Computed values

Crystal & Space group & Case & observed & Theory & Remark & Result \\
\hline
Ba$_6$ZrSnO$_2$ & P4/mmm & uniaxial strain ε = +2% along [001] & - & r2SCAN & - & near-Fermi-level density of states (DOS, window half-width ≈ 0.2 eV) 1.140 states/eV per atom \\
In$_3$Al$_2$As$_5$ & I$\bar{4}$m2 & - & - & PBEsol & - & crystallographic density D$_x$ 4.942 g cm⁻³; ⟨d$_{NN}$⟩ 2.550 Å; lattice parameter along the a axis 4.188 Å; cell length c 29.61 Å; average As-site bond length (4 nearest neighbors) 2.566 Å \\
LuScO3 & I4/mcm & - & - & PBE & - & V/N 12.4 Å^3/atom \\
Fe$_5$CoNi$_2$B$_8$ & Pm & uniaxial strain ε = +2% along [100] & - & MACE-MPA-0 (machine-learned potential) & - & V/N 7.9 Å^3/atom \\
HfTaSi2O8 & C2/m & - & - & r2SCAN+D3(BJ) & - & minimum first-shell distance around Ta 1.954 Å; longest Ta–X distance (X = first-shell neighbor) 2.062 Å \\
ZrTi$_3$Re$_8$ & P3m1 & +2.25% [11$\bar{2}$0]/[1$\bar{1}$00] shear strain & - & PET-OMat-S (machine-learned potential) & - & strain energy E$_s$ 1.675 meV per atom; shearing stress (τ) 1.412 GPa \\
PtNiSi$_2$ & Pm & +3% [100]/[010] shear strain & - & PBEsol & - & near-Fermi-level density of states (DOS, window half-width ≈ 0.4 eV) 0.237 states/eV per atom; strain energy E$_s$ 3.859 meV per atom; shearing stress (τ) 3.204 GPa \\
Pt$_4$Ni$_2$Ge$_3$ & Amm2 & uniaxial strain ε = +0.5% along [001] & - & PBEsol & - & longest Ge–X distance (X = first-shell neighbor) 2.695 Å; average lateral strain -0.244 % \\
SnSi7 & P3m1 & on the lattice of GeSi7 & - & PBEsol & - & ⟨d$_{NN}$⟩ 2.334 Å; average Sn-site bond length (4 nearest neighbors) 2.481 Å \\
cadmium indium selenide & P$\bar{4}$2m & uniaxial strain ε = -2.4% along [100] & - & PBEsol & - & V/N 28.2 Å^3/atom \\
Ge2Sn2S3Se & Pm & at 4 GPa & - & PET-OMat-S (machine-learned potential) & - & V/N 22.0 Å^3/atom \\
In8Te3Se3S2 & P3m1 & - & - & MS2 & - & calculated bandgap 0.43 eV \\
B1 tantalum carbide & - & - & - & r2SCAN & without LO-TO splitting & highest optical phonon frequency at Γ 534 cm-1 \\
HfSn$_2$S$_4$Se$_2$ & - & ultrathin sheet, strained -1.2% along both in-plane axes & - & PBEsol & doubtful & electron affinity 5.76 eV \\
zinc-blende ZnS & - & - & highest zone-centre phonon 278 cm⁻¹ (at 16 K, by Raman scattering) & PET-OMat-S+D3(BJ) (machine-learned potential) & without LO-TO splitting & highest optical phonon frequency at Γ 277 cm-1 \\
BiSbNb$_2$Cl$_{16}$ & C2 & uniaxial strain ε = +1% along [010] & - & PBE+D3(BJ) & - & lattice parameter along the a axis 12.41 Å; b-axis lattice constant 15.19 Å; cell length c 7.338 Å; crystallographic density D$_x$ 3.127 g cm⁻³; ⟨d$_{NN}$⟩ 2.385 Å; minimum first-shell distance around Sb 2.378 Å \\